{"formula": "WO₂", "case": "free-standing 2D crystal, double layer, 180° relative rotation, O facing a hollow of the other layer", "xc": "rev-vdW-DF2", "binding energy of the two layers [J/m²]": 0.297}
{"formula": "monoclinic Sn₂Si₃Ge₃", "sg": "Pm, no. 6", "case": "(1+1) SL", "xc": "rSCAN", "remark": "doubtful: so small a gap may close between the k-points", "calculated band gap [eV]": 0.02}
{"formula": "HfSTe", "case": "sheet", "xc": "optB86b-vdW", "work function [eV]": 4.86}
{"formula": "monoclinic Ta₂ZrHfS₈", "sg": "P2/m, no. 10", "xc": "PBE+D3(BJ)", "volume [Å³/atom]": 19.8}
{"formula": "monoclinic Al₂In₂AsP₂Sb", "sg": "Pm, no. 6", "xc": "LDA", "calculated band gap [eV]": 0.36}
{"formula": "PtS2", "case": "sheet, two layers, parallel, S over Pt", "xc": "LDA", "electron affinity [eV]": 5.01}
{"formula": "monoclinic NbTaZr₂N₄", "sg": "P2₁/m, no. 11", "case": "(2+2) SL", "xc": "PET-OMAD-S (machine-learned potential)", "shear modulus (Hill average) [GPa]": 149.4, "Young's modulus (Hill average) [GPa]": 377.6, "Poisson's ratio (Hill average)": 0.264, "longitudinal speed of sound in a polycrystal [km/s]": 6.949, "transverse speed of sound in a polycrystal [km/s]": 3.936, "elastic Debye temperature [K]": 585.5}
{"formula": "monoclinic Ti₂ZrHfSi₄", "sg": "Pm, no. 6", "case": "(1+1) SL", "xc": "PBE", "calculated band gap [eV]": 0.00}
{"formula": "InS", "case": "sheet", "xc": "rVV10", "electron affinity [eV]": 4.95}
{"formula": "AlSb", "sg": "F-43m", "xc": "PBE", "shear modulus (Hill average) [GPa]": 28.75, "Young's modulus (Hill average) [GPa]": 72.26, "elastic constant C11 [GPa]": 76.50, "elastic constant C12 [GPa]": 35.96, "elastic constant C44 [GPa]": 36.35, "Poisson's ratio (Hill average)": 0.257, "measured": "shear modulus 33 GPa (polycrystal, 298 K), Young's modulus 83 GPa (polycrystal, 298 K), C11 87.69 GPa (single crystal, 298 K), C12 44.27 GPa (single crystal, 300 K), C44 41.6 GPa (cubic ZnS structure), Poisson's ratio 0.33 (zincblende)"}
{"formula": "tetragonal Zr₂N", "sg": "P4₂/mnm, no. 136", "xc": "r2SCAN+rVV10", "calculated band gap [eV]": 0.00}
{"formula": "monoclinic MgSnSiGeN₄", "sg": "Cm, no. 8", "case": "(1+1) SL", "xc": "r²SCAN", "remark": "doubtful", "hole mass (harmonic mean over directions) [m_e]": 0.653}
{"formula": "tetragonal RuTiLaKO₆", "sg": "P4mm, no. 99", "case": "(1+1) SL", "xc": "MACE-MPA-0 (machine-learned potential)", "bulk modulus [GPa]": 172}
{"formula": "MoSSe", "case": "free-standing 2D crystal, 2L, parallel, top-layer S over bottom-layer Mo", "xc": "PBE+D3(BJ)", "lattice constant a [Å]": 3.215, "mean distance to the nearest neighbour [Å]": 2.446, "height between the outermost atoms [Å]": 9.403, "spacing of the two layers' centres [Å]": 6.160}
{"formula": "NaBiTe2", "sg": "P3m1", "xc": "GW (G0W0@LDA)", "calculated band gap [eV]": 1.32}
{"formula": "InAlPSb", "sg": "P3m1", "xc": "r²SCAN", "calculated band gap [eV]": 0.45}
{"formula": "HgGeSe₂", "case": "free-standing 2D crystal, double layer, interlayer rotation 180°, Se at the Hg top site", "xc": "r²SCAN", "remark": "doubtful", "work function [eV]": 5.82}
{"formula": "orthorhombic Pt₂La₂SiGe", "sg": "Imm2, no. 44", "case": "(1+1) SL", "xc": "r2SCAN+rVV10", "remark": "doubtful: it includes the strain energy of another functional's geometry", "formation energy [eV/atom]": -1.24}
{"formula": "monoclinic ZnPb₂MgTe₄", "sg": "Cm, no. 8", "xc": "PET-OMat-S (machine-learned potential)", "formation energy [eV/atom]": -0.49}
{"formula": "TiAu", "sg": "P-6m2", "case": "3 + 3 superlattice", "xc": "PBE", "density of states within about 0.4 eV of the Fermi level [states/eV per atom]": 0.875}
{"formula": "WS₂", "case": "free-standing 2D crystal, bilayer, 0° twist, S atop S", "xc": "rev-vdW-DF2", "electron affinity [eV]": 4.08}
{"formula": "trigonal Zn₂MgCdSe₂S₂", "sg": "P3m1, no. 156", "case": "(4+4) SL", "xc": "PBEsol", "formation energy [eV/atom]": -0.81}
{"formula": "monoclinic Ag", "sg": "C2/m, no. 12", "xc": "PBE", "volume [Å³/atom]": 17.8, "measured": "Ag (Fm-3m): volume 17.05 Å³/atom (293 K, diffraction)"}
{"formula": "Cd4TeSSe2", "sg": "P3m1", "case": "1 + 1 superlattice", "xc": "PBE", "remark": "doubtful: it includes the strain energy of another functional's geometry", "formation energy [eV/atom]": -0.55}
{"formula": "monoclinic Cd₄S₂TeSe", "sg": "Pm, no. 6", "case": "(1+1) SL", "xc": "PBE", "remark": "doubtful: it includes the strain energy of another functional's geometry", "formation energy [eV/atom]": -0.55}
{"formula": "BiSbTe₃", "case": "free-standing 2D crystal, 2L, parallel, top-layer Te over bottom-layer Sb", "xc": "PBEsol+D3(BJ)", "calculated smallest direct gap [eV]": 0.629}
{"formula": "MoSe₂", "case": "free-standing 2D crystal, double layer, interlayer rotation 180°, Se at the Mo top site", "xc": "PBE+D3(BJ)", "lattice constant a [Å]": 3.277, "mean distance to the nearest neighbour [Å]": 2.527, "height between the outermost atoms [Å]": 9.730, "spacing of the two layers' centres [Å]": 6.379}
{"formula": "MoSeTe", "case": "free-standing 2D crystal, two stacked monolayers, same orientation, tellurium over hollow sites", "xc": "HSE06", "calculated band gap [eV]": 1.22}
{"formula": "trigonal Al₂YSiGe", "sg": "P3m1, no. 156", "case": "(3+3) SL", "xc": "PBEsol", "volume [Å³/atom]": 20.0}
{"formula": "trigonal PtIr", "sg": "P-3m1, no. 164", "case": "(4+4) SL", "xc": "PBE", "volume [Å³/atom]": 15.1}
{"formula": "2H-GaCuO₂", "xc": "PBE", "volume [Å³/atom]": 11.4, "measured": "GaCuO2 (R-3m): volume 11.32 Å³/atom (diffraction)"}
{"formula": "In₂TeSe", "case": "free-standing 2D crystal, double layer, interlayer rotation 180°, Se at the Te top site", "xc": "r²SCAN", "remark": "doubtful", "ionization potential [eV]": 5.25}